Ag2Se (Pn-3m, #224) by PBEsol+U → theoretical minimum direct band gap 1.514 eV [experimental value: Ag2Se (P212121): band gap 0.08 eV (293 K)]
CaMgZnN2 (P2/c, #13), lattice parameters set to SrMgZnN2 values by PBEsol → hole effective mass (harmonic mean over directions) 0.315 mₑ
NaNCO (R3m, #160), uniaxial [0001] strain of +2.4%, laterally clamped by PBE → energy relative to the unstrained structure 1.824 meV/atom, axial stress under uniaxial loading (tensile positive) 1.953 GPa
Co3PdSi4 (R3, #146) by SevenNet-l3i5 (machine-learned potential) (remark: without LO-TO splitting) → highest-frequency Γ mode without LO–TO splitting 383 cm-1
MnO (I-4m2, #119), biaxially strained by -1.5% in the (001) plane by LDA → largest local magnetic moment (spin contribution) 3.282 Bohr magnetons, energy relative to the unstrained structure 2.137 meV/atom, average in-plane stress (tensile positive) -1.964 GPa [experimental value: unstrained MnO (rock-salt, Fm-3m): ordered moment 4.7 μB (for Mn)]
D022 TaPd3 by PBE → ρ_calc 13.37 g cm⁻³, mean nearest-neighbour (NN) spacing 2.777 angstrom, length of lattice vector a 3.927 angstrom, lattice parameter c 8.060 angstrom, ⟨d⟩ from the Ta site to its 12 NNs 2.801 angstrom [experimental value: a = 3.89 Å (TiAl3 type (DO22))]
WMoTe4 (Pm) by LDA → DOS within ~0.4 eV of E_F 0.345 states/eV per atom
zinc-blende MnSe by r2SCAN (remark: not the ground state) → largest local magnetic moment (spin contribution) 4.492 Bohr magnetons
AlSb (F-43m), +1% uniaxial strain along [111], other dimensions held by PBE+D3(BJ) → hole effective mass (harmonic mean over directions) 0.175 mₑ [experimental value: unstrained AlSb (F-43m): hole mass 0.4 m_e (mean value)]
α-Si3N4 (P31c), +0.5% biaxial strain in the (11-20) plane by PBEsol → effective mass of electrons 0.70 mₑ [experimental value: Si3N4 (amorphous): electron mass 0.5 m_e (film, approximate value)]
TiWCo3Al3 (R-3m) by r2SCAN → magnetization M 0.56 μB/atom
HfZr2N3 (P-3m1, #164), biaxially strained by +1% in the (0001) plane by vdW-DF → DOS within ~0.4 eV of E_F 0.331 states/eV per atom
Sn4SSeTe2 (Pm, #6) by rev-vdW-DF2 → theoretical band gap 0.40 eV
HfTi2VSe8 (P2, #3) by rSCAN → magnetization M 0.09 μB/atom
Li2SnF6 (P-31m), -0.5% uniaxial strain along [11-20] by r2SCAN → static dielectric constant 6.6
Re2CoSi (F-43m, #216) by PBE (remark: without LO-TO splitting) → highest-frequency Γ mode without LO–TO splitting 252 cm-1
PbBe4SSe4 (Imm2), on the lattice of CdBe4SSe4 by PBEsol → mean nearest-neighbour (NN) spacing 2.219 angstrom, ⟨d⟩ from the Pb site to its 4 NNs 2.782 angstrom
Hg3S2Se (R3) by Stillinger-Weber (force field) → Voigt–Reuss–Hill shear modulus 22.24 GPa, Young's modulus (Voigt–Reuss–Hill average) 59.62 GPa, elastic constant C11 93.76 GPa, elastic constant C12 49.00 GPa, elastic constant C13 44.29 GPa, elastic constant C33 98.13 GPa
MgHg4S4Se (R3m, #160) by PET-OMat-S (machine-learned potential) → Voigt–Reuss–Hill shear modulus 16.26 GPa, Young's modulus (Voigt–Reuss–Hill average) 43.84 GPa, elastic constant C11 70.81 GPa, elastic constant C12 39.61 GPa, elastic constant C13 32.92 GPa, elastic constant C33 80.94 GPa
NiV2S4 (C2/m, #12) by r2SCAN+rVV10 → atomic volume 14.6 Å^3/atom
Au2Sb (P4/nmm, #129) by PBEsol → DOS within ~0.2 eV of E_F 0.443 states/eV per atom
ordered PbS0.5Se0.5, two-dimensional structure, -1% in-plane uniaxial strain perpendicular to the shortest lattice vector by r2SCAN → energy relative to the unstrained structure 0.348 meV/atom, 2D uniaxial stress σ (positive in tension) -0.248 N/m
Ti2Au3In3 (Amm2), on the lattice of Hf2Au3In3 by r2SCAN → DOS within ~0.2 eV of E_F 0.625 states/eV per atom
CrCl3, two-dimensional structure, biaxial strain ε_∥ = -1.5% by HSE06 → electron affinity 4.29 eV
Mg3CTe (Pm-3m, #221) by SevenNet-l3i5 (machine-learned potential) → atomic volume 18.2 Å^3/atom
cubic perovskite CsPbBr3 by PET-OMAD-S (machine-learned potential) → compression modulus 20 GPa [experimental value: CsPbBr3 (orthorhombic perovskite, Pnma): bulk modulus 17.5 GPa (300 K, high-pressure synchrotron powder XRD)]
ordered In0.25Ga0.75Se (P3m1, #156) by LDA → atomic volume 24.5 Å^3/atom
ordered Hf0.5Ti0.5N (Pmmn, #59), -3% (001) biaxial strain, out-of-plane dimension fixed by PBE (remark: without LO-TO splitting) → highest-frequency Γ mode without LO–TO splitting 622 cm-1
MgCdZn2S4 (P3m1, #156), biaxially strained by +1% in the (0001) plane by MACE-MPA-0 (machine-learned potential) → atomic volume 22.7 Å^3/atom
Au2HgPb (P-6m2), at 0.5 GPa by PBE → atomic volume 24.2 Å^3/atom
ordered Bi2Te0.5Se2.5, two-dimensional structure by r2SCAN (remark: doubtful) → valence band maximum below the vacuum level 6.13 eV
Mo2CoS4 (C2/m, #12), biaxially strained by +2% in the (010) plane by PET-OMat-S (machine-learned potential) → atomic volume 15.8 Å^3/atom [experimental value: unstrained Mo2CoS4 (C2/m): volume 15.82 Å³/atom (diffraction)]